Simulation summary

Pu2Tl2Br7 [Cmmm]; r²SCAN+U; 4p orbital population per Br atom (occupied states): 5.3; Br 4p-band center vs. EF (occupied states): -4.30 eV
Cr3B7O13I boracite; r²SCAN+U; mean atoms-in-molecules (AIM) charge on Cr: 1.48 e; mean atoms-in-molecules (AIM) charge on B: 2.43 e; mean atoms-in-molecules (AIM) charge on O: -1.60 e; mean atoms-in-molecules (AIM) charge on I: -0.68 e
Ga2PdCaGe [Imm2]; r2SCAN; mean Bader atomic volume of calcium: 14.1 Å3; mean Bader atomic volume of palladium: 21.6 Å3; mean Bader atomic volume of gallium: 18.1 Å3; mean Bader atomic volume of germanium: 22.2 Å3
C6H8BrN3O2 [P2_1/c]; r²SCAN+rVV10; average volume per atom: 9.8 Å3/atom; vs lab value: volume = 10.66 Å³/atom (293 K, diffraction)
Ag2PdY [I4/mmm]; r2SCAN; shortest Ag–Ag distance: 2.87 Å; shortest Y–Pd distance: 2.87 Å
C10H10N4 [P2_12_12]; r²SCAN+rVV10; mean Bader atomic volume of carbon: 8.8 Å3; mean Bader atomic volume of hydrogen: 5.9 Å3; mean Bader atomic volume of nitrogen: 15.6 Å3
SnTe2 [I-42d]; r²SCAN+rVV10; 5s orbital population per Sn atom (occupied states): 1.4; normalized first moment of the occupied Sn 5s projected density of states about the VBM: -8.09 eV; 5p orbital population per Sn atom (occupied states): 2.3; 5s orbital population per Te atom (occupied states): 1.8; normalized first moment of the occupied Te 5s projected density of states about the VBM: -10.83 eV; 5p orbital population per Te atom (occupied states): 4.3
C10H5BrCl2N2 [P21]; r²SCAN+rVV10; calculated energy band gap: 3.62 eV
Zn2MgSc3 [P4/mmm]; r2SCAN; mean atoms-in-molecules (AIM) charge on Sc: 1.30 e; mean atoms-in-molecules (AIM) charge on Mg: -0.31 e; mean atoms-in-molecules (AIM) charge on Zn: -1.79 e
VW6Mo [Cmmm]; r2SCAN; V 3d PDOS at EF (states/eV/V atom): 0.59; W 5d PDOS at EF (states/eV/W atom): 0.29; Mo 4d PDOS at EF (states/eV/Mo atom): 0.32
CoNiY2O6 [R-3]; HSE06; highest Ni on-site moment magnitude within atom-centered spheres: 1.61 Bohr magnetons; highest Co on-site moment magnitude within atom-centered spheres: 1.25 Bohr magnetons
YSc2Zn [Immm]; r2SCAN; resistivity × MFP, worst axis: 22.0 ×10⁻¹⁶ Ω m²